First-principles data

Q: What does GLLB-SC give for ScMgSe2I (I-4m2)?
A: The calculated lowest direct bandgap is 3.779 eV.

Q: What does PBE give for AlB5P6 (Amm2) (at 6 GPa)?
A: The density of electronic states g(E) within roughly 0.4 eV on either side of the Fermi level is 0.124 states/eV per atom.

Task: estimate the PBEsol result for SnSi3C2Ge2 (Pmm2).
Answer: formation enthalpy 0.37 eV atom⁻¹

Q: What does MACE-MPA-0 (machine-learned potential) give for wurtzite CdS (P63mc) (remark: without LO-TO splitting)?
A: The top zone-centre optical mode is 274 cm⁻¹.
When CdS (F-43m) is measured, the highest zone-centre phonon is 246 cm⁻¹ (film, 4.1 nm, 100 K, in situ resonant Raman).